Calculated properties

DFT (LDA) predicts that Ag₂GeO₄Pb (P3̄m1) has a lowest zone-center optical phonon frequency (negative if imaginary) of 20.72 cm⁻¹. DFT (PBE) gives Hf₂NbO₈Zr (Pmm2) (-0.75% biaxial strain in the (001) plane) a longest Nb–X distance (X = first-shell neighbor) of 2.038 Å and a relative change in the (001) interplanar spacing of 0.368 %. rSCAN gives a two-dimensional structure of CdCl₂ a valence band maximum below the vacuum level of 8.4 eV. PET-MAD-S 1.6 (machine-learned potential) predicts that BSc₃Sn (Pm3̄m) has a lowest zone-center optical phonon frequency (negative if imaginary) of 125.8 cm⁻¹. DFT (PBEsol) gives Pb2ZrTiO6 (P4mm) a mean atomic volume of 13 Å³ per atom. GW (G₀W₀@PBEsol) gives C₂GeSi (P3m1) (+2% biaxial strain in the (0001) plane) a theoretical minimum direct band gap of 3.881 eV. PBE+rVV10L predicts that FeNi (P4/mmm) (on the lattice of FePt) has a N(E) within ~0.2 eV of EF of 0.895 states/eV per atom, a ⟨vF⟩ of 3.823 10⁵ m/s, a spin polarization around the Fermi energy of -61.90 % and a maximum spin magnetic moment on a single atom of 2.914 μ_B. Experiment gives unstrained Fe0.5Ni0.5 (alloy, Fm-3m) an ordered moment of 2.54 μB (single crystal, for Fe, 300 K, disordered, neutron scattering). DFT (r2SCAN) gives Br₆K₂Se (Fm3̄m) (-2% uniaxial strain along [111]) a lattice parameter a of 10.46 Å, a ρ_calc of 3.698 g cm⁻³, a mean nearest-neighbor separation of 2.817 Å, a shortest Br–neighbor distance in the first coordination shell of 2.576 Å, a longest Br–X distance (X = first-shell neighbor) of 2.576 Å and a ⟨ε⊥⟩ of 0.507 %. Experimentally, unstrained Br6K2Se (K2PtCl6 type, Fm-3m) has a = 10.36 Å. PET-OMat-S (machine-learned potential) gives Na₂PbSn (P6₃/mmc) a heat of formation of -0.1 eV per atom. MACE-MPA-0 (machine-learned potential) predicts that NbO₈TaY₂ (C2) (+1.5% uniaxial strain along [001], other dimensions held) has an E_strain of 2.391 meV atom⁻¹ and a uniaxial stress (+ tensile, − compressive) of 3.944 GPa. WC predicts that C₅Ta₃W₂ (C2/m) (on the lattice of Ta3Nb2C5) has a N(E) within ~0.2 eV of EF of 0.374 states/eV per atom. SevenNet-l3i5 (machine-learned potential) gives Ge₂NiPt (Pmc2₁) a heat of formation of -0.4 eV per atom. HSE03 predicts that ZrTiO4 (C2) (on the lattice of ZrSnO4) has a theoretical Eg of 5.0 eV. Experimentally, unstrained ZrTiO4 (alloy, Pbcn) has a band gap of 3.65 eV (diffuse reflectance at room temperature). MACE-MPA-0 (machine-learned potential) gives As₂K (Fd3̄m) a Hill shear modulus of 19.34 GPa, a polycrystalline Young's modulus (Hill) of 51.56 GPa, an elastic stiffness constant C11 of 77.05 GPa, an elastic stiffness constant C12 of 38.78 GPa, an elastic stiffness constant C44 of 19.47 GPa and a Hill-averaged Poisson ratio of 0.333. DFT (r2SCAN) predicts that N₂NbZr (Imma) (+1% uniaxial strain along [100], other dimensions held) has a N(E) within ~0.4 eV of EF of 0.391 states/eV per atom, an E_strain of 1.566 meV atom⁻¹ and a uniaxial stress (+ tensile, − compressive) of 4.726 GPa. DFT (LDA) predicts that Se (P3₁21) (+1.5% biaxial strain in the (0001) plane) has a mean atomic volume of 23 Å³ per atom. In the lab, unstrained Se (P3121) shows a volume of 26.10 Å³/atom (diffraction). DFT (PBEsol) gives cubic antiperovskite Ba3NSb (Pm-3m) a mean atomic volume of 32 Å³ per atom. BLYP gives FeIrMnNi₅ (Pmm2) (remark: doubtful: it includes the strain energy of another functional's geometry) a heat of formation of 0.0 eV per atom. DFT (PBE) gives a two-dimensional structure of MoS₄W (+1% uniaxial strain in its plane, at right angles to a shortest lattice vector) an E_vac − EF of 5.8 eV. DFT (PBE) gives Co₇Ge₆Ti₄ (Im3̄m) a mean atomic volume of 13 Å³ per atom. DFT (r2SCAN) gives As₈Ga₇Sb (Pm) (on the lattice of Ga7AlAs8) a theoretical Eg of 0.0 eV. DFT (PBEsol) gives Ba₂O₆RuZr (P4/mmm) (remark: not the ground state) a heat of formation of -2.6 eV per atom. RPBE gives B2 RuSi (-1.5% uniaxial strain along [001]) (remark: doubtful) a N(E) within ~0.2 eV of EF of 0.138 states/eV per atom. PET-OMat-S (machine-learned potential) predicts that As₅Br₄ClSr₁₀ (R3̄m) has an elastic stiffness constant C44 of 12.25 GPa.